Simulation summary

GFN1-xTB (tight binding) gives CuAu-ordered GaAlAs2 [P-4m2, #115] a volume per atom of 22.8 Å³ per atom. LDA predicts that Zr4AlInN2 [P-6m2] has a volume per atom of 16.2 Å³ per atom. revTPSS predicts that Al2S3 (dialuminum trisulfide) [Cc, #9] (on the lattice of Ga2S3) has a calculated min. direct gap of 3.163 eV. Experiment gives unstrained Al2S3 (P61) a band gap of 4.1 eV. PBEsol gives Si5CGe4 [R3m, #160] (-2% uniaxial strain along [0001]) a volume per atom of 18.8 Å³ per atom. PBEsol gives PtCd2 [Fm-3m] (remark: doubtful) a ρ_calc of 11.08 g/cc. HSE06@PBE gives Li2SnCSiO7 [P2_1/m, #11] a calculated band gap of 5.26 eV. r²SCAN+D4 gives LiOH (anhydrous lithium hydroxide) [P4/nmm, #129] (-1% biaxial strain in the (001) plane) an electron band mass of 0.67 m_e. GFN1-xTB (tight binding) predicts that Mo6CaS8 [R-3, #148] (+0.8% uniaxial strain along [0001]) has a volume per atom of 17.8 Å³ per atom. LDA gives 4H-carborundum (-0.75% biaxial strain in the (0001) plane) a calculated min. direct gap of 3.288 eV. When unstrained SiC (cubic, F-43m) is measured, the smallest direct gap is 6.0 eV (300 K). PBE predicts that SnSi4C5 [R3m, #160] (remark: without LO-TO splitting) has a highest optical phonon frequency at Γ of 902 cm⁻¹. PBE gives Cr2Nb2C3Sn [P6_3/mmc, #194] a net spin moment of 0.41 μB per atom. PBEsol gives InAlPSb [Pmm2] (at 2 GPa) a density of states within about 0.2 eV of the Fermi energy of 0.361 states/eV per atom and a mean Fermi velocity ⟨vF⟩ of 9.504 10⁵ m/s. PBEsol predicts that TiSiC2 [R3m] has a formation energy per atom of -0.09 eV atom⁻¹. PBE+D3(BJ) predicts that ZnSnO3 (zinc tin trioxide) [C2/m, #12] (remark: doubtful) has a mh* (harmonic average over directions) of 2.265 m_e. PBE gives AlB5N3P3 [Amm2, #38] (remark: doubtful: it includes the strain energy of another functional's geometry) a formation energy per atom of -0.13 eV atom⁻¹. PBEsol+SOC predicts that Au [I4/mmm] has a density of states within about 0.2 eV of the Fermi energy of 0.290 states/eV per atom and a mean Fermi velocity ⟨vF⟩ of 13.38 10⁵ m/s. HSE06@PBE gives Cd8S5Se3 [Pm, #6] (+1% uniaxial strain along [001], other dimensions held) a calculated min. direct gap of 1.737 eV. LDA gives a 2D form of Ge2SSe (+4% uniaxial strain along a shortest lattice vector, other dimensions held) a calculated band gap of 1.17 eV. PBE predicts that Cd2SeTe [R3m, #160] has an energy relative to the P-4m2 phase of 3.68 meV/atom. MACE-MPA-0 (machine-learned potential) predicts that rock-salt tin antimonide [Fm-3m, #225] (-2% uniaxial strain along [111]) has a volume per atom of 29.2 Å³ per atom. Experiment gives unstrained SnSb (Fm-3m) a volume of 28.79 Å³/atom (diffraction). PBEsol gives LaCoAl4 [Pmma, #51] (-2.4% uniaxial strain along [001]) a density of states within about 0.4 eV of the Fermi energy of 0.299 states/eV per atom, a ΔE vs. the undeformed cell of 4.928 meV/atom and an axial stress under uniaxial loading (tensile positive) of -3.754 GPa. PBEsol predicts that CoTiF6 [Fm-3m, #225] (on the lattice of CoZrF6) has a net spin moment of 0.38 μB per atom. PBE+D3(BJ) gives InGaN2 [P3m1] (+2% biaxial strain in the (0001) plane, other dimensions held) a calculated band gap of 0.26 eV. Measurements on In0.5Ga0.5N (alloy, wurtzite, P63mc) find a band gap of 1.75 eV (film, 295 K, optical absorption). PBEsol predicts that Ti2TaCo3 [Cm, #8] has a unit cell dimension a of 11.27 Å, a lattice constant b of 3.626 Å, a c-axis length of 7.715 Å, a ρ_calc of 9.557 g/cc, a nearest-neighbor distance averaged over all atoms of 2.443 Å and an angle β between the conventional lattice vectors a and c of 91.16 degrees. PBE0@PBE gives WMoSSe3 [P3m1, #156] (-1% biaxial strain in the (0001) plane) a calculated band gap of 1.85 eV. LDA gives a sheet of ZrSn3S8 (+0.75% uniaxial strain in its plane, at right angles to a shortest lattice vector) (remark: doubtful: the differences between the cells may be largely numerical noise or rounding) an electron band mass of 0.37 m_e. PBEsol predicts that Rb2DyCuCl6 [Fm-3m] has a volume per atom of 26.3 Å³ per atom. PBEsol gives Pb2Se2VO8Cl [P2_1, #4] (+2.25% shear strain between [010] and [100]) a calculated min. direct gap of 1.433 eV. PET-OMat-S (machine-learned potential) gives Co5Cu [P-62m, #189] (+3.6% uniaxial strain along [1-100]) a ΔE vs. the undeformed cell of 8.042 meV/atom and an axial stress under uniaxial loading (tensile positive) of 5.887 GPa. PET-MAD-S 1.6 (machine-learned potential) predicts that YAlN2 [R-3m, #166] (remark: without LO-TO splitting) has a highest optical phonon frequency at Γ of 690 cm⁻¹. PBE predicts that a 2D form of Sn2NBr (+1.6% uniaxial strain in its plane, at right angles to a shortest lattice vector) has an in-plane transverse strain of -0.381 %. PBE gives CsCl-type NiMn (on the lattice of NiAl) a net spin moment of 2.19 μB per atom.